Computed values

compound & symmetry & case & theory & remark & result & experiment \\
\hline
AuCuSn$_{2}$ & P-3m1 & - & PET-OMAD-S (machine-learned potential) & - & V/N 20.3 Å^3/atom & - \\
Sb4STe5 & P1 & Cl substituting for Te (site 3 of 5), 1 in 15 & PET-OMAD-S+D3(BJ) (machine-learned potential) & - & substitution energy E$_{sub}$ -0.50 eV & - \\
ordered Mg$_{0.5}$Zn$_{0.5}$O & P3m1 & neutral $\mathrm{V_{Zn}}$ center (site 1 of 2), 32-atom supercell, referenced to the pure elements & DFT-PBEsol & - & energy of formation 5.63 eV & - \\
B19 WIr & - & - & DFT-PBEsol & - & density of electronic states g(E) within roughly 0.2 eV on either side of the Fermi level 0.612 states/eV per atom; mean Fermi velocity ⟨v$_{F}$⟩ 5.522 10⁵ m/s & - \\
WMoSe$_{3}$Te & P3m1 & $\mathrm{Ta_{W}}$ center, 1/4 substitution & optB88-vdW & doubtful: the moment doesn't fit the electron count, so bands are partly filled on this k-mesh & total magnetization of the cell 0.601 μ_B; maximum local spin moment 0.118 μ_B & - \\
SnSi$_{5}$C$_{4}$Ge$_{2}$ & P3m1 & - & GFN1-xTB (tight binding) & - & density of electronic states g(E) within roughly 0.4 eV on either side of the Fermi level 0.112 states/eV per atom; arithmetic mean of the Voigt and Reuss shear moduli 53.01 GPa; Young's modulus (Voigt–Reuss–Hill average) 139.2 GPa; elastic stiffness coefficient c$_{11}$ 202.4 GPa; elastic stiffness coefficient c$_{12}$ 63.67 GPa; elastic stiffness coefficient c$_{13}$ 80.50 GPa & - \\
GeSiO4 & P21 & - & HSE06@PBE & - & calculated direct gap E$_{g}$,dir 5.718 eV & - \\
strontium dihydride & Fm-3m & (110) facet, 8.3 Å thick & hybrid DFT (HSE06) & - & E$_{vac}$ − E$_{VBM}$ 3.99 eV & - \\
Ge$_{11}$Si & P1 & neutral $\mathrm{V_{Ge}}$ center (site 5 of 11), supercell of 24 atoms & DFT (LDA) & - & total magnetization of the cell 0.000 μ_B; maximum local spin moment 0.000 μ_B & - \\
TiSi$_{4}$C$_{5}$ & R3m & neutral $\mathrm{Ti_{Si}}$ center (site 2 of 4), 40-atom supercell, referenced to the pure elements & MACE-MPA-0 (machine-learned potential) & - & energy of formation 1.36 eV & - \\
ordered Sn$_{0.5}$Ge$_{0.5}$S$_{2}$ & I4$_{1}$/a & atomically thin sheet, layer count 1 & HSE06@PBE & - & electron affinity 4.08 eV & - \\
magnesium silicon arsenide & Pna2$_{1}$ & (010) facet, 12.6 Å thick & DFT-PBE & - & calculated direct gap E$_{g}$,dir 1.481 eV & bulk MgSiAs2 (I-42d): band gap 1.83 eV \\